Computed values

Formula, Space group, Case, Theory, Result, measured
trigonal TaNbN, #157, "nitrogen-site carbon (site 2 of 2), site fraction 1/9", r2SCAN, length of lattice vector a 5.312 Å; unit-cell edge length c 4.955 Å; average bond length at the dopant site (6 nearest neighbors) 2.162 Å; volume change per atom 0.411 %, -
trigonal Sc3InAl2N6, #156, -, PBEsol, length of lattice vector a 3.092 Å; unit-cell edge length c 15.15 Å, -
tetragonal ordered InP0.4As0.4Sb0.2, #119, -, PBEsol, length of lattice vector a 4.311 Å; unit-cell edge length c 30.40 Å; theoretical density 5.334 g/cc; mean nearest-neighbour (NN) spacing 2.615 Å; shortest interatomic contact 2.579 Å, -
rhombohedral PbSnSe2, #166, "lead-site bismuth, site fraction 1/7", PBE, length of lattice vector a 4.334 Å; unit-cell edge length c 21.34 Å; average bond length at the dopant site (6 nearest neighbors) 3.019 Å; volume change per atom -0.076 %, -
monoclinic AuCu3Sn4, #5, -, LDA, length of lattice vector a 10.92 Å; b-axis lattice constant 7.181 Å; unit-cell edge length c 8.279 Å, -
Si3C2Ge, C2, "As substituting for Ge, 16.7% As", PBEsol, length of lattice vector a 10.41 Å; b-axis lattice constant 4.682 Å; unit-cell edge length c 6.830 Å; average bond length at the dopant site (4 nearest neighbors) 2.349 Å; volume change per atom -0.321 %, -
trigonal HfSnSSe3, #156, -, r²SCAN+D3(BJ), length of lattice vector a 3.745 Å; unit-cell edge length c 12.27 Å, -
rock-salt indium(II) telluride, -, -, PBE, length of lattice vector a 6.288 Å, a = 6.177 Å (298 K)
WMoS4, -, sheet, PBE, length of lattice vector a 3.185 Å; b-axis lattice constant 5.518 Å; height difference Δz between the highest and lowest atoms 3.136 Å, -
O3-sodium cobalt oxide, #166, "oxygen-site chlorine, dopant: Cl, 7.14%", PBE, length of lattice vector a 2.981 Å; unit-cell edge length c 15.94 Å; average bond length at the dopant site (3 nearest neighbors) 2.231 Å; volume change per atom 5.326 %, -
rock-salt indium mononitride, #225, -, PBEsol, length of lattice vector a 4.641 Å, -
hexagonal NbMoCN, #186, "carbon-site boron, site fraction 1/8", PBE, length of lattice vector a 2.935 Å; unit-cell edge length c 11.56 Å; average bond length at the dopant site (6 nearest neighbors) 2.247 Å; volume change per atom 0.660 %, -